Crystal	Space group	System	Theory	Remark	Result	lab value
tetragonal Sn8GePb7	P-4	ε_biax = -1.6% in the (110) plane	DFT-PBEsol	doubtful	total energy per atom referenced to zero strain 3.964 meV per atom	-
SmFe2C2	I4/mmm	-	optB86b-vdW+U+SOC	-	mean density of states in a window of roughly ±0.2 eV centred on E_F 0.911 states/eV per atom; largest single-site spin moment (m_max) 5.219 Bohr magnetons; largest orbital moment magnitude on any atom 1.559 Bohr magnetons	-
triclinic C36H22Br3N10	P-1	-	rVV10	doubtful	volume 12 Å^3/atom	volume 12.88 Å³/atom (293 K, diffraction)
MoTlOCl4	C2	+3% uniaxial strain along [001]	r2SCAN50	-	total magnetic moment per atom 0.1 Bohr magnetons per atom	-